Calculated properties

formula & space group & method & mean atomic volume [Å3/atom] & experiment \\
\hline
ZrCu2Ba2Se5 & C2/m, No. 12 & HSE06 & 25 & - \\
SnVTiC & P63mc, No. 186 & r2SCAN+rVV10 & 14 & - \\
TlBS2 & R-3m, No. 166 & r2SCAN+rVV10 & 20 & volume 20.49 Å³/atom (diffraction) \\
Sc6Se5 & C2/m, No. 12 & r²SCAN & 21 & - \\